First-principles data

In the lab, HfN (Fm-3m) shows a volume of 11.53 Å³/atom (diffraction). According to GGA-PBEsol, δ-HfN has an atomic volume of 11.3 Å³/atom.
When HgTe (F-43m) is measured, the band gap is 0.0 eV (300 K). At the r²SCAN+D4 level, cinnabar HgTe in P3121 shows a calculated E_gap of 0.72 eV.
According to GGA-PBEsol, orthorhombic MnFePtNi in Pmmm (-1.5% biaxial strain in the (010) plane) (remark: not the ground state) has a density of states N(E) averaged over approximately EF ± 0.2 eV of 1.109 states/eV per atom, an electron spin polarization in an energy window around EF of 25.51 %, a highest spin magnetic moment among all atomic sites of 2.593 μB, a strain energy Es of 5.434 meV/atom and a mean in-plane stress σ∥ (positive = tensile) of -5.071 GPa.
According to GGA-PBE, monoclinic ordered Ta0.5Nb0.5N in C2 (-0.5% biaxial strain in the (010) plane) has a density of states N(E) averaged over approximately EF ± 0.4 eV of 0.128 states/eV per atom, a strain energy Es of 1.118 meV/atom and a mean in-plane stress σ∥ (positive = tensile) of -3.062 GPa.
According to GGA-PBEsol, trigonal CoPtNiSi6 in P3m1 has a density of states N(E) averaged over approximately EF ± 0.2 eV of 0.189 states/eV per atom.
According to GGA-PBEsol, hexagonal ordered InGa0.5Al0.5O3 in P-6m2 has a calculated E_gap of 1.85 eV.
At the GGA-PBE level, cubic ordered BaZr0.5Ti0.5O3 in Fm-3m (at 10 GPa) shows an atomic volume of 13.3 Å³/atom.
According to PBE+D3(BJ), ZnSnN2 in P-6m2 has a D_calc of 5.918 g/cc, a mean nearest-neighbor separation of 1.994 angstrom, an a-axis length of 3.454 angstrom, a unit-cell parameter c of 5.760 angstrom and a mean distance d_avg of the 3 nearest atoms from the Sn site of 1.994 angstrom.